Calculated properties

Within HSE06, MgZnNi4O8 (space group C2/m) is found to have a computed minimum direct band gap of 2.04 eV.
Within r²SCAN, Y4O4S3 (space group Amm2) is found to have a computed minimum direct band gap of 2.42 eV.
Ba2CuAuSb2 (space group P-6m2) was studied in HSE06, where its computed minimum direct band gap equals 0.22 eV and its computed Eg (with SOC) equals 0.00 eV.
Within HSE06, RbCoZrS3 (space group P2_1/m) is found to have a computed minimum direct band gap of 1.17 eV.
Within r²SCAN, Ba2(CO3)F2 (space group Pbcn) is found to have a computed minimum direct band gap of 5.62 eV.
Within HSE06, Li3AuO3 (space group P4_2/mnm) is found to have a computed minimum direct band gap of 3.82 eV, a computed Eg (with SOC) of 3.65 eV and a computed smallest direct gap including spin–orbit coupling (SOC) of 3.86 eV.
Ca4AsNSe (space group I4mm) was studied in HSE06, where its computed minimum direct band gap equals 2.10 eV and its computed Eg (with SOC) equals 1.76 eV.
Tl3LaSm2S6 (space group C2/m) was studied in HSE06 (remark: 4f levels left out), where its computed minimum direct band gap equals 2.75 eV, its computed Eg (with SOC) equals 2.34 eV and its computed smallest direct gap including spin–orbit coupling (SOC) equals 2.61 eV.
In experiments on SnSeS (alloy, P-3m1), the band gap is 1.59 eV (nanostructure, diffuse reflectance). SnSeS (space group Pmn2_1) was studied in HSE06, where its computed minimum direct band gap equals 1.57 eV, its computed Eg (with SOC) equals 1.35 eV and its computed smallest direct gap including spin–orbit coupling (SOC) equals 1.54 eV.
VS3 (space group P2_1/m) was studied in HSE06, where its computed minimum direct band gap equals 1.85 eV.
Within r²SCAN+rVV10, IrSCl (space group P3m1) is found to have a computed minimum direct band gap of 2.02 eV and a computed Eg (with SOC) of 1.36 eV.
CaPbMgCl6 (space group P-31c) was studied in HSE06, where its computed minimum direct band gap equals 5.22 eV, its computed Eg (with SOC) equals 4.23 eV and its computed smallest direct gap including spin–orbit coupling (SOC) equals 4.24 eV.